PET-OMat-S (machine-learned potential) run on rhombohedral ordered Sn0.375Si0.625 in R3m, No. 160 finished: compression modulus = 59 GPa
PBEsol run on Cu in Fm-3m finished: compression modulus = 166 GPa; vs measured: bulk modulus 133 GPa (fcc)
PET-MAD-S 1.6 (machine-learned potential) run on B2 RuAl, on the lattice of RuGa finished: compression modulus = 185 GPa; vs measured: unstrained RuAl (Pm-3m): bulk modulus 208 GPa (polycrystal, experimental column of Table 8)
PET-MAD-S 1.6 (machine-learned potential) run on tetragonal CuCd2GaS4 in I-42m, No. 121 finished: compression modulus = 68 GPa
PBE+U run on zinc-blende HgSe in F-43m, on the lattice of CdSe finished: compression modulus = 50 GPa; vs measured: unstrained HgSe (F-43m): bulk modulus 48.3 GPa
EAM (force field) run on hexagonal CoAg in P6_3/mmc, No. 194 finished: compression modulus = 149 GPa
PBEsol run on trigonal SnSi5 in P3m1, No. 156, on the lattice of GeSi5 finished: compression modulus = 110 GPa
LDA run on rhombohedral Sb in R-3m, No. 166, started as P21/m finished: compression modulus = 67 GPa; vs measured: Sb (trigonal, R-3m): bulk modulus 38.7 GPa (single crystal, 298 K, Reuss value from single-crystal elastic constants)
MACE-MPA-0 (machine-learned potential) run on rhombohedral ordered MgS0.6Se0.4 in R3m, No. 160 finished: compression modulus = 52 GPa
PBEsol run on rhombohedral Hf3GeO8 in R-3, No. 148 finished: compression modulus = 258 GPa
PET-OMat-S (machine-learned potential) run on delafossite CuAlO2 in R-3m, No. 166 finished: compression modulus = 166 GPa; vs measured: bulk modulus 200 GPa (high-pressure X-ray diffraction)
MACE-MPA-0 (machine-learned potential) run on Ba2SrSn3O9 in P-3m1 finished: compression modulus = 135 GPa
PET-MAD-S 1.6 (machine-learned potential) run on Sr2ZrCAs4 in C2/m finished: compression modulus = 57 GPa
PET-MAD-S 1.6 (machine-learned potential) run on orthorhombic InAlPAs in Pmm2, No. 25 finished: compression modulus = 67 GPa
PBEsol run on fluorite-type Al2Cu in Fm-3m finished: compression modulus = 102 GPa; vs measured: Al2Cu (I4/mcm): bulk modulus 117 GPa (powder, equation of state fit)
PET-OMat-S (machine-learned potential) run on hexagonal Zr2TaNbN4 in P-6m2, No. 187 finished: compression modulus = 281 GPa